DFT results

## In3AlGa2N6 (space group P1)
r2SCAN results
mean atomic volume: 13.2 Å^3/atom

## SnInYBr6 (space group P312)
PET-OMAD-S (machine-learned potential) results
mean atomic volume: 36.1 Å^3/atom

## TiZr2HfO8 (space group C222)
r2SCAN results
mean atomic volume: 13.5 Å^3/atom

## Pt5Se7Te3 (space group Cm)
r2SCAN+D3(BJ) results
mean atomic volume: 21.8 Å^3/atom

## Hf6FeNi (space group I4/mmm)
r2SCAN results
mean atomic volume: 18.7 Å^3/atom

## Cu2CdGeS4 (space group I-42m)
PET-OMat-S+D3(BJ) (machine-learned potential) results
mean atomic volume: 19.5 Å^3/atom
expt.: Cu2CdGeS4 (Pmn21): volume = 19.85 Å³/atom (diffraction)

## CuGe2As3 (space group Cc)
PET-OMAD-S (machine-learned potential) results
mean atomic volume: 21.8 Å^3/atom

## SnSiGe2 (space group Imm2)
r2SCAN results
mean atomic volume: 24.9 Å^3/atom